Calculated properties

[GW (G0W0@LDA)] ReO3-type F3Sc, -1% axial strain in the [110] direction: calculated minimum direct band gap = 11.65 eV
[HSE06] AlAsIn2Sb2 in Cm: calculated minimum direct band gap = 0.755 eV
[PBEsol] O3PbSn in R-3, +3% axial strain in the [1-100] direction: calculated minimum direct band gap = 2.679 eV [lab value: unstrained O3PbSn (Fd-3m): band gap = 2.8 eV (powder, UV-vis diffuse reflectance)]
[r²SCAN] GeO6Si2 in C222, (001)-plane biaxial strain: +1.6%: calculated minimum direct band gap = 5.414 eV